| compound | space group | system | measured | theory | remark | result |
|---|---|---|---|---|---|---|
| Fe | Fm3̄m, no. 225 | - | Fe (Im-3m): Poisson's ratio 0.29 (Armco iron), longitudinal speed of sound 5.95 km/s (polycrystal, 295 K), transverse speed of sound 3.2 km/s (isotropic average); Fe (phase not stated): Debye temperature 470 K (low temperature limit) | r²SCAN | doubtful | elastic constant C44 275.6 GPa; polycrystalline Poisson's ratio ν (Hill average) 0.251; longitudinal wave velocity of the polycrystalline aggregate 7.831 km/s; polycrystalline transverse sound velocity 4.517 km/s; θD from elastic constants 694.9 K |
| ScBiFe₂O₆ | R3, no. 146 | no spin | - | DFT-LDA | - | V/N 10 Å³/atom |
| AgTlTe2 | I-4m2 | - | formation enthalpy -62.1 kJ/mol (298 K, EMF) | r²SCAN | - | enthalpy of formation 0.0 eV atom⁻¹ |
| Cu₃O₂Se | P6̄m2, no. 187 | - | - | GGA-PBEsol | - | enthalpy of formation -0.2 eV atom⁻¹ |
| ScAg₂ | I4/mmm, no. 139 | +1% uniaxial strain along [110] | - | GGA-PBE | - | V/N 19 Å³/atom |
| CaCo2As2 | I4/mmm | - | - | GGA-PBEsol | - | net magnetic moment μ 0.3 μB per atom |
| Hf3S4Se2 | P-3m1 | +2% biaxial strain in the (0001) plane, other dimensions held | - | PBE+D3(BJ) | - | strain energy 8.507 meV per atom; mean biaxial stress (tension positive) 3.025 GPa |
| Cd₄Be₃SeTe₆ | R3m, no. 160 | - | - | GGA-PBE | - | enthalpy of formation -0.4 eV atom⁻¹ |